Zr2SiAsSe2 in P21/m by r²SCAN => cell volume per atom 19.2 Å³/atom
In₇Pt₂Ca in I4/mmm, #139 by r²SCAN => cell volume per atom 23.2 Å³/atom
Al₅GaZn₃Se₁₀S₂ in C2, #5 by r2SCAN+rVV10 => cell volume per atom 23.2 Å³/atom
CoGa5(BO3)6 in P321 by r²SCAN => cell volume per atom 8.4 Å³/atom
AlP₆N₁₁ in C2/m, #12 by r2SCAN+rVV10 => cell volume per atom 9.8 Å³/atom
MgCa₃S₄ in Pm3̄m, #221 by r2SCAN+rVV10 => cell volume per atom 21.6 Å³/atom
NiSi4B28As30 in R3m by r²SCAN => cell volume per atom 14.1 Å³/atom
HfN in P6₃/mmc, #194 by GGA-PBEsol => cell volume per atom 11.4 Å³/atom [expt.: HfN (Fm-3m): volume = 11.53 Å³/atom (diffraction)]
Ir₃Si₂ in P6̄m2, #187 by r²SCAN => cell volume per atom 15.0 Å³/atom
Ti₃BaSbAs₃ in Fmmm, #69 by r2SCAN+rVV10 => cell volume per atom 21.7 Å³/atom
Ca₂Sr₇O₉ in P2/m, #10 by r²SCAN => cell volume per atom 16.8 Å³/atom
ScTaO4 in P21/c by r2SCAN+rVV10 => cell volume per atom 11.8 Å³/atom
V₂HfN₃ in Immm, #71, ISPIN = 1 by r²SCAN => cell volume per atom 9.8 Å³/atom
Mn₂Ni₅O₈ in Immm, #71 by r²SCAN => cell volume per atom 9.7 Å³/atom
Ta₃SmO₉ in Pmc2₁, #26 by r²SCAN => cell volume per atom 13.5 Å³/atom
AlGaZnGeN₄ in I4̄, #82 by HSE => cell volume per atom 11.1 Å³/atom
GaSmBa₂S₅ in Ima2, #46 by r²SCAN => cell volume per atom 25.2 Å³/atom
In₁₄Ni₁₂RbCs in P3̄m1, #164 by r2SCAN+rVV10 => cell volume per atom 20.0 Å³/atom
TaNb2Ge6 in C222 by r²SCAN => cell volume per atom 16.1 Å³/atom
MgAgAs-type PdErSb by r²SCAN => cell volume per atom 23.1 Å³/atom
Au₁₈Ag₁₂Cu₃Pt₂Pd in P3̄m1, #164 by r²SCAN => cell volume per atom 16.7 Å³/atom
InIrLa in P6̄2m, #189 by r²SCAN => cell volume per atom 23.3 Å³/atom
Zr₂CsAs₃ in P3̄m1, #164 by r²SCAN => cell volume per atom 26.1 Å³/atom
IrGa₂Cu₃O₆ in C2/m, #12 by r2SCAN+U => cell volume per atom 11.3 Å³/atom